Calculated properties

- ruthenium metal [Fm-3m]: HSEsol density of states within about 0.4 eV of the Fermi level 0.829 states/eV per atom
- Ta2Li [P2_1/m], external pressure of 10 GPa: PBEsol lowest optical phonon at the zone centre (negative if imaginary) 64.31 cm⁻¹
- Nb4InAlC2 [P-6m2]: HISS density of states within about 0.2 eV of the Fermi level 0.346 states/eV per atom
- Ba2MnTeO6 [Fm-3m]: HSE06 (remark: not the ground state) volume 13.9 Å³/atom [expt.: volume 13.82 Å³/atom (2 K, diffraction)]